compound; space group; system; functional; remark; result; expt.
tetragonal Al4W; I4/m; -; BLYP; -; near-Fermi-level density of states (DOS, window half-width ≈ 0.2 eV) 0.526 states/eV per atom; -
rhombohedral ordered In0.5Al0.5As0.5Sb0.5; R3m; (11-20) slab, 7.8 Å thin film; DFT (PBEsol); -; near-Fermi-level density of states (DOS, window half-width ≈ 0.2 eV) 0.275 states/eV per atom; -
rhombohedral TaSeTe; R3m; 2D slab, 4 ML; DFT (PBEsol); -; near-Fermi-level density of states (DOS, window half-width ≈ 0.2 eV) 0.855 states/eV per atom; -
trigonal PtS2 (platinum disulphide); P-3m1; -; r²SCAN+rVV10; doubtful: it relaxed to a cell whose proportions differ from the given one's by over 8%; V/N 18.7 Å^3/atom; volume 18.26 Å³/atom (diffraction)
tetragonal Ga3P2Sb; I-4m2; -; PBE+D3; -; "calculated maximum gap around the Fermi energy 0.491 eV; calculated energy gap between occupied and unoccupied states 0.491 eV"; Ga3P2Sb (alloy, F-43m): band gap 1.65 eV (film)
B11 AgTi; -; (100) slab, 8.6 Å thin film; DFT (PBEsol); -; near-Fermi-level density of states (DOS, window half-width ≈ 0.2 eV) 0.856 states/eV per atom; -
MgZn3S3Te; P3m1; neutral Mg vacancy, 32-atom cell, from the pure elements; MACE-MPA-0 (machine-learned potential); -; energy of formation 4.27 eV; -
trigonal SnTiS4; P-3m1; neutral Va_S defect (next to 3 Ti), biaxial ε_∥ = -1.2% on (0001), 24 atoms/cell; DFT (LDA); doubtful: the moment doesn't fit the electron count, so bands are partly filled on this k-mesh; "net spin magnetisation per cell 1.099 μB; largest local magnetic moment (spin contribution) 0.387 μB"; -